Simulation summary

r2SCAN+U gives V3Li4OF11 [P1] a modulus of elasticity in shear of 36 GPa and a Young's modulus (Y) of 91 GPa. r²SCAN gives a (112) slab of nickel ruthenium silicide Ni3RuSi2 [P2_1/m] (no spin) a specific surface energy of 2.1 J/m2. r²SCAN gives BZT (barium zinc tantalum oxide) a bulk modulus B0 of 152 GPa. r2SCAN+U predicts that the lithium chromium vanadium oxide LiCrVO4 [Imma] has an atomic volume of 10 A^3/atom. r2SCAN+U predicts that Mg4FeO5 [C2/m] has a largest atomic magnetic moment of 3.41 μB, a saturation magnetisation μ_0M_s of 0.00 T and an energy by which FM order is favored over the best competing order of -3 meV per magnetic atom. vdW-DF-cx gives the tantalum sulfide Ta3S2 [I4/mmm] an atomic volume of 16 A^3/atom. Measurements on Ta3S2 (Aem2) find a volume of 18.05 Å³/atom (diffraction). r²SCAN predicts that AlZnON [Pna2_1] has a density of 4.59 g/cm^3, an energy above the lowest-energy combination of other phases of -11 meV atom⁻¹ and a crystal binding energy relative to isolated atoms of 4.86 eV atom⁻¹. r²SCAN predicts that LaPd2Al3 intermetallic [P6/mmm] has a ξ_clean (r²SCAN) of 1301 nm, an intrinsic London penetration depth calculated with r²SCAN of 42 nm, a λep⟨(ħω)²⟩ with the r²SCAN functional of 169 meV² and a r2SCAN logarithmically averaged phonon energy ħω_log of 15.8 meV. r2SCAN with independent particles and HSE06's gap, where absorption reaches 1 per μm gives the cadmium zinc selenide CdZnSe2 [P-4m2] a photon energy at α = 1 × 10⁴ cm⁻¹ of 1.82 eV. r2SCAN+rVV10 gives the (100) surface of Mg2CdZn2Se5 [Cmc21] a specific surface energy of 0.5 J/m2. r²SCAN gives a (20-23) slab of uranium cobalt silicide U2Co3Si [P6_3/mmc] a specific surface energy of 2.2 J/m2. r²SCAN predicts that the cadmium beryllium oxide CdBeO2 [I-42d] has a bulk modulus B0 of 154 GPa. strained cells' levels (r2SCAN, without spin-orbit coupling) predicts that bismuth orthoborate [P2_1/c] has a hole deformation potential of 1.5 eV. r²SCAN gives MnPd4Au3 intermetallic [I4/mmm] a hyperbolic bandwidth of 0.00 eV, a chroma in the L*a*b* color space of 2, a L* of 81, an a* (CIE 1976 L*a*b*) of -1, a b* (yellowness/blueness) of 2 and a lowest plasma energy ħω_p over all polarisations of 5.11 eV. Boltzmann equation in r2SCAN+rVV10 gives the magnesium zinc telluride Mg3ZnTe4 [I-42m] (temperature: 300) an isotropic average of the lattice thermal conductivity tensor at 300 K (Boltzmann transport, r2SCAN meta-GGA) of 11.06 W m⁻¹ K⁻¹, a lowest directional κL at 300 K (r2SCAN, phonon BTE) of 10.89 W m⁻¹ K⁻¹, a lattice thermal conductivity anisotropy ratio κ_max/κ_min at 300 K (BTE, r2SCAN) of 1.02, an average frequency-normalised phonon linewidth at 300 K (Boltzmann transport, r2SCAN) of 0.96 % and a coherence fraction κC/(κP + κC) at 300 K from r2SCAN BTE calculations of 0.87 %. DD-r2SCANH with spin-orbit coupling predicts that the copper cadmium gallium telluride CuCd2GaTe4 [I-4] has a calculated electronic band gap of 1.1 eV. r2SCANh gives quartz-type gallium orthoarsenate an E_f of -1.7 eV atom⁻¹. When it is measured, the formation enthalpy is -240.6 kcal/mol (298 K). r²SCAN predicts that ZrCoGa intermetallic [P-62m] has an atomic volume of 15 A^3/atom. r²SCAN gives a (10-4) slab of strontium vanadium chloride Sr2VCl6 [P2_1/c] a specific surface energy of 0.3 J/m2. r2SCAN+rVV10 gives orthorhombic calcium tin oxide a density of 5.60 g/cm^3, an energy above the lowest-energy combination of other phases of -31 meV atom⁻¹ and a crystal binding energy relative to isolated atoms of 5.42 eV atom⁻¹. Measurements on it find a density of 5.572 g/cm³ (perovskite type, X-ray cell volume). r2SCAN, from the Fermi surface predicts that Nb3Mo3AlSn intermetallic [R3] has a mean intraband plasma frequency of 1.84 eV. r²SCAN gives In4HgP4S [R3m] a net magnetization of 0.0 μB/atom. Boltzmann equation in r2SCAN+rVV10 predicts that PdTeICl [P-1] has a coherence fraction κC/(κP + κC) at 300 K from r2SCAN BTE calculations of 6.00 %, a lattice thermal conductivity anisotropy ratio κ_max/κ_min at 300 K (BTE, r2SCAN) of 3.71, a lattice thermal conductivity along the least conductive direction at 300 K (dispersion-corrected r2SCAN) of 0.86 W m⁻¹ K⁻¹, a r2SCAN+vdW average phonon linewidth-to-frequency ratio at 300 K of 2.0 % and an isotropic average of the lattice thermal conductivity tensor at 300 K (Boltzmann transport, r2SCAN meta-GGA) of 2.01 W m⁻¹ K⁻¹. r²SCAN gives the magnesium scandium sulfide MgSc2S3 [P-3m1] a relative spread of the superconducting gap over the Fermi surface (r2SCAN, with any SOC correction) of 99 %, a r2SCAN London penetration depth λL in the clean limit, including any SOC correction of 77 nm, a coherence length ξ of the defect-free superconductor from r2SCAN, with any correction for spin-orbit interaction of 138 nm, a product λ⟨ω²⟩ of EPC constant and mean square phonon frequency in r2SCAN, with any SOC correction of 268 meV² and a r2SCAN logarithmically averaged phonon energy ħω_log, with the spin-orbit coupling correction if any of 18.2 meV. r2SCAN0, of the electrons alone, at long wavelengths gives Ruddlesden-Popper barium orthoplumbate a double refraction of 0.042 and an index of refraction of 2.007. rev-vdW-DF2 gives TiSBr [Pmmn] an atomic volume of 21 A^3/atom. r²SCAN predicts that a (010) slab of thorium aluminum silicide ThAl4Si2 [Cmmm] has a work function φ of 4.5 eV. HSE06 gives DyInO3 [Pnma] (remark: 4f levels left out) a calculated electronic band gap of 4.3 eV. r2SCAN+rVV10 gives NaCd2 intermetallic [P6/mmm] a modulus of elasticity in shear of 18 GPa and a Young's modulus (Y) of 45 GPa. HSE06 gives the potassium sodium selenide KNaSe [Pnma] a calculated Eg (direct) of 3.00 eV and a calculated Eg (with SOC) of 2.90 eV. r2SCAN, quasi-harmonic to first order predicts that SrTe3O8 [C2/c] has an αc (300 K, r²SCAN) of 8.9 ppm/°C. r²SCAN predicts that the zirconium cobalt nitride Zr6Co2N [C2/m] (remark: the magnetic order is undecided) has a largest atomic magnetic moment of 0.95 μB, a saturation magnetisation μ_0M_s of 0.11 T, a magnitude of the spin polarisation of the Fermi-level density of states of 0.00 % and an energy by which FM order is favored over the best competing order of 1 meV per magnetic atom.